According to Stillinger-Weber (force field), CdHgZn2S4 [P-42m] (+1.8% shear strain between [110] and [001]) (remark: without LO-TO splitting) has a maximum zone-center phonon frequency (no LO-TO splitting) of 447 cm-1. According to r2SCAN, CaHfGa [P4/nmm] has an enthalpy of formation of -0.31 eV/atom. At the LDA level, Ta3Ir6Cu2Au [Immm] shows a theoretical VBM–CBM gap of 0.00 eV. At the r2SCAN+rVV10 level, HfZr2S3Se3 [P3m1] (lattice parameters set to TiZr2S3Se3 values) shows a theoretical VBM–CBM gap of 0.67 eV. At the HSE06 level, Ba2SeH2 [I4/mmm] ((100) biaxial strain, ε = -1%) shows a volume per atom of 23.9 Å³ per atom. At the rVV10 level, H4GeNCl3 [R3] (under 1 GPa pressure) (remark: doubtful: it relaxed to a cell whose proportions differ from the given one's by over 8%; without LO-TO splitting) shows a maximum zone-center phonon frequency (no LO-TO splitting) of 3272 cm-1. According to RS-DDH, Ba2Sr2P2O [I4/mmm] ((001) biaxial strain, ε = -1%) has a theoretical VBM–CBM gap of 1.37 eV. At the PBEsol level, magnesium metastannate [C2/m] shows a lowest optical phonon frequency at Γ (imaginary shown as negative) of 84.50 cm-1. According to PET-MAD-S 1.6 (machine-learned potential), Sn5Pb3Si2 [Cm] has an enthalpy of formation of 0.18 eV/atom. At the r2SCAN+D3(BJ) level, PdGe2TeS4Se [P1] shows a theoretical density of 5.062 g/cm^3, a mean NN distance of 2.413 Å, an a-axis length of 6.085 Å, a lattice constant b of 6.087 Å, a lattice parameter c of 6.907 Å and an average Ge-site bond length (6 nearest neighbors) of 2.486 Å. At the PBEsol level, gallium monosulfide [Pnnm] (remark: doubtful) shows an a-axis length of 4.557 Å. According to PBEsol+SOC, rock-salt indium(II) selenide ((001) biaxial strain, ε = +1.5%) has a lowest optical phonon frequency at Γ (imaginary shown as negative) of 78.81 cm-1. At the B1WC level, Cs2HgPo2 [C2/m] shows a theoretical direct gap E_g,dir of 1.888 eV. At the BEEF-vdW level, Hf3Rh [Fm-3m] shows a lowest optical phonon frequency at Γ (imaginary shown as negative) of 106.4 cm-1. At the rigid-ion Morse (force field) level, SrZrSi2O7 [C2] shows a volume per atom of 13.1 Å³ per atom. Experimentally, SrZrSi2O7 (P21/c) has a volume of 13.28 Å³/atom (295 K, diffraction). At the HISS level, CdPb3Se3Te [R3m] shows a volume per atom of 32.4 Å³ per atom. At the HSE06 level, KNaCa2I2Br4 [Amm2] shows a theoretical direct gap E_g,dir of 4.530 eV. According to WC, Al4AsSb3 [P3m1] (remark: doubtful: it includes the strain energy of another functional's geometry) has an enthalpy of formation of -0.19 eV/atom. According to BLYP, Mg4S5O3 [R3] has an enthalpy of formation of -1.31 eV/atom. At the r2SCAN level, LuAgS2 [C2] shows a lowest optical phonon frequency at Γ (imaginary shown as negative) of 37.58 cm-1, a lattice thermal conductivity (κ_xx + κ_yy + κ_zz)/3 at 300 K of 1.067 W/m·K and a lattice thermal conductivity (κ_xx + κ_yy + κ_zz)/3 at 300 K with one isotope per element of 1.068 W/m·K. At the r2SCAN level, Zr2CO [R-3m] (under uniaxial strain of +1% in the [0001] direction) shows an a-axis length of 3.272 Å, a lattice parameter c of 16.45 Å, a theoretical density of 6.871 g/cm^3, a mean NN distance of 2.303 Å, a smallest first-neighbour distance of carbon of 2.269 Å and a first-shell C bond distance (max.) of 2.269 Å. According to r2SCAN+D3(BJ), ZrSn3SSe7 [P3m1] has a theoretical density of 5.567 g/cm^3, a mean NN distance of 2.685 Å, an a-axis length of 3.795 Å, a lattice parameter c of 24.69 Å and an average Zr-site bond length (6 nearest neighbors) of 2.691 Å. At the r2SCAN level, Ti2Ni [I4/mmm] shows a mean density of states in a window of roughly ±0.2 eV centred on E_F of 0.703 states/eV per atom, a mean Fermi velocity ⟨v_F⟩ of 3.726 10⁵ m/s, an orientationally averaged unscreened plasma frequency of 4.509 eV, an unscreened plasma energy in the basal plane of 4.747 eV, a bare c-axis plasma frequency ω_p,c of 3.991 eV and a ρ × λ (directional average) of 10.17 10⁻¹⁶ Ω m². At the r2SCAN level, Hf2CrN [Immm] (remark: doubtful: the run may have ended in a false, metastable or unconverged electronic or spin state; without LO-TO splitting) shows a maximum zone-center phonon frequency (no LO-TO splitting) of 783 cm-1. At the PBE0-1/3+SOC level, CsRbGe2F6 [Pm] shows a volume per atom of 22.3 Å³ per atom. At the r2SCAN level, Ge4SnSSe4 [R3m] (under uniaxial strain of +0.75% in the [1-100] direction) (remark: without LO-TO splitting) shows a maximum zone-center phonon frequency (no LO-TO splitting) of 255 cm-1. According to sX-LDA, AgS2 [Cc] has a theoretical VBM–CBM gap of 2.34 eV. According to GFN1-xTB (tight binding), Si7C [Pmm2] (under uniaxial strain of +1.2% in the [010] direction) has an energy relative to the unstrained structure of 1.230 meV/atom and a uniaxial tensile stress (negative in compression) of 1.730 GPa. According to rVV10, TaS2IBr [P-1] has a theoretical direct gap E_g,dir of 1.291 eV. At the PET-OMat-S+D3(BJ) (machine-learned potential) level, CsZnAs [P-6m2] shows a K_0 of 32 GPa. At the PBEsol+DMFT level, Fe3Co4Ge [P4/mmm] (under 8 GPa pressure) shows a largest screened d-shell local moment in the paramagnetic phase of 2.488 μ_B and a maximum equal-time d-shell moment of 2.722 μ_B. At the r2SCAN level, CaMgSi [P4/nmm] shows a volume per atom of 23.3 Å³ per atom. When CaMgSi (Pnma) is measured, the volume is 22.68 Å³/atom (100 K, diffraction).